According to DFT (r2SCAN), potassium lithium magnesium oxide (KLiMg3O4) in Cm, monoclinic has a ΔHf of -2.5 eV atom⁻¹.

According to DFT (r2SCAN), intermetallic LiMgHgGa in F-43m, cubic has a density ρ of 6.84 g cm⁻³, a crystal binding energy relative to isolated atoms of 1.88 eV atom⁻¹ and a density of states at the Fermi energy of 0.30 per eV per atom.

At the PBE0 level, CsNb2HO5 in Pna21, orthorhombic shows a computed bandgap of 4.3 eV.

At the DFT (r2SCAN) level, Zr3GeO8 in I-42m, tetragonal shows a clamped-ion dielectric permittivity ε(∞) of 4.79, a frequency of the lowest-lying optic mode at the zone centre of 134 1/cm and a highest Γ-point phonon frequency including LO–TO splitting of 797 1/cm.

At the r2SCAN+rVV10 level, ScNbO2F4 in Amm2, orthorhombic shows a net spin moment of 0.0 μB/atom.

At the r2SCAN+rVV10 level, PrPd2Hg4Tl3 in I-4m2 shows a ΔHf of -0.3 eV atom⁻¹.

At the r2SCAN+rVV10 level, silver bismuth telluride (AgBiTe2) in R-3m, rhombohedral shows an atomic volume of 29 A^3/atom. Measurements on AgBiTe2 (P-3m1) find a volume of 29.89 Å³/atom (diffraction).

At the r2SCAN+rVV10 level, Bi2GeTeSe3 in R3m, rhombohedral shows an atomic volume of 28 A^3/atom.

According to hybrid DFT (HSE06), LiSbO3 in R3c, rhombohedral has a net spin moment of 0.0 μB/atom.

At the an independent-particle absorption spectrum (r2SCAN, shifted to HSE06's gap) level, Cs2TiBr6 in Fm-3m (remark: by direct transitions alone, 0.17 eV above the indirect gap) shows a photon energy at which the absorption coefficient reaches 1 μm⁻¹ of 2.93 eV.

At the r2SCAN, of the electrons alone, at long wavelengths level, LiSr3SbO6 in R-3c shows a refractive index of 1.848 and a double refraction of 0.021.

At the hybrid DFT (HSE06) level, MgHfCr4Ga2 in P4/mmm shows a computed smallest direct band-gap energy Eg,dir of 0.84 eV.

According to DFT (r2SCAN), Zr2Be2P3 in R-3m has a ΔHf of -0.9 eV atom⁻¹.

According to DD-r2SCANH with spin-orbit coupling, PbC4O4 in C2/m, monoclinic has a computed bandgap of 3.6 eV.

At the G0W0@r2SCAN level, KCdAs3O6 in R3 shows a smallest direct quasiparticle gap from G0W0 on top of r2SCAN of 5.28 eV and a G₀W₀/r²SCAN gap difference Eg(direct) − Eg(fundamental) of 0.09 eV.

According to DFT-PBEsol, yttrium platinum hydride (YPt3H) in R3m, rhombohedral has a density ρ of 15.75 g cm⁻³ and a density of states at the Fermi energy of 0.043 per eV per atom.

At the r2SCAN+rVV10 level, K2GeCl6 in I4/m, tetragonal shows a ΔHf of -1.7 eV atom⁻¹.

At the r2SCAN+rVV10 level, Ag3PO4 in Pmn21, orthorhombic shows a density ρ of 6.45 g cm⁻³ and a crystal binding energy relative to isolated atoms of 4.29 eV atom⁻¹. Experiment gives Ag3PO4 (cubic, P-43n) a density of 6.37 g/cm³ (298 K).

At the r2SCAN+rVV10 level, InSeBr in P21/m, monoclinic shows an atomic volume of 28 A^3/atom.

According to DFT (r2SCAN), TaHS in R-3m, rhombohedral has a ΔHf of -0.7 eV atom⁻¹.

At the r2SCAN+rVV10 level, TlPd2S3 in R-3m (remark: without LO-TO splitting) shows a highest optical phonon frequency at Γ of 323 1/cm.

According to r2SCAN, for the best-conducting or the mean polarisation, scandium rhodium antimonide (ScRhSb) in Pnma, orthorhombic has an Epl of the lowest plasmon mode (best-conducting or average polarization) of 17.53 eV.

At the DFT (r2SCAN) level, intermetallic ScNiZnAl in F-43m, cubic shows a net spin moment of 0.0 μB/atom.

At the vdW-DF3-opt2 level, SnGeTe2 in P4/mmm, tetragonal shows a density ρ of 6.28 g cm⁻³, an E_hull (compound itself excluded from the hull) of 40 meV/atom and a density of states at the Fermi energy of 0.03 per eV per atom.

According to hybrid DFT (HSE06), MgBe2N2 in P-3m1 has a net spin moment of 0.0 μB/atom.

According to DFT (r2SCAN), sodium lanthanum cadmium oxide (NaLaCd2O4) in C2/c, monoclinic has an electron effective mass of 0.38 m0.

At the r2SCAN+rVV10 level, barium scandium telluride (BaSc2Te4) in Pnma, orthorhombic shows a net spin moment of 0.0 μB/atom.

According to r2SCAN+rVV10, Pb2GeS4 in P21/c, monoclinic has a net spin moment of 0.0 μB/atom.

At the DFT (r2SCAN) level, lithium platinum antimonide (LiPt6Sb) in Fm-3m, cubic shows a net spin moment of 0.0 μB/atom.

At the DFT (r2SCAN) level, KCu2AsS4 in I-42m, tetragonal (remark: without LO-TO splitting) shows a highest optical phonon frequency at Γ of 389 1/cm.

At the PBEsol, Reuss's bound at 300 K level, Er2CBi in P63/mmc shows a PBEsol Reuss bulk modulus KR at room temperature of 84.9 GPa.

According to hybrid DFT (HSE06), Sb3AsO6 in P21 has a computed bandgap of 4.2 eV.